Computed values

SrCaN in R3m by r2SCAN => shear modulus 13 GPa, Young's modulus 35 GPa
CdInSbTe in Pmn2₁ by r2SCAN => calculated band gap 0.52 eV
NiPt3Si4 in P21/m, interstitial O by r2SCAN => binding energy of one added O atom 1.28 eV, volume that one added O atom takes up 12.3 Å³, change of the cell's net moment with one O atom added 0.00 μB
L12 hafnium trialuminide by r2SCAN => density 6.44 g/cm³, energy above competing phases 30 meV/atom, cohesive energy 4.72 eV/atom, states at Fermi level 0.41 per eV per atom; vs experimental value: HfAl3 (I4/mmm): density 6.31 g/cm³ (X-ray)
ordered Sr₀.₅Ca₀.₅Sn in Pmma by r2SCAN => volume 32.7 Å³/atom
Nb₃SbTe₃ in P2₁/m by r2SCAN+rVV10 => surface energy of the lowest termination of the easiest face 0.44 J/m², work function of the lowest termination of the easiest face 4.87 eV
Y₁₁AuF₃₆ in P1 by r2SCAN => volume 11.7 Å³/atom
FeCo₆Ga₅(112̄0) slab in P3̄m1 by r2SCAN => adsorption energy of whole N2 in r2SCAN -0.61 eV
CuMg₂AlSe₄ in I4̄ by HSE06 => calculated least direct gap 2.68 eV, density 3.92 g/cm³, energy above competing phases 12 meV/atom
La₈Sc₇MoO₂₄ in P1̄ by HSE06 => density 5.97 g/cm³, energy above competing phases 7 meV/atom
zircon-type yttrium orthovanadate by r2SCAN (remark: without LO-TO splitting) => highest zone-center phonon frequency 914 cm-1; vs experimental value: highest zone-centre phonon 891 cm⁻¹ (powder, FT-Raman)
Cu₂BeSnTe₄ in I4̄ by HSE06 => calculated least direct gap 0.99 eV
Hf₃SiC₂(0001) slab in P6₃/mmc by the study of adsorption in HSE06 (starting from r2SCAN's structures) => adsorption energy of CO by HSE06 -3.017 eV
ZnBe₃Se₄ in P4̄3m, Se-site Ge (GeSe) by the study of a defect (r2SCAN, against HSE06's band edges, with one trapped carrier's self-interaction removed) => defect's formation energy in mid-gap, under the growth that favours it 2.53 eV
Zn3Te2Se in Imm2 by r2SCAN+rVV10 => shear modulus 27 GPa, Young's modulus 69 GPa
Ba₄Zr₃O₁₀ in I4/mmm by HSE06 => volume 15.6 Å³/atom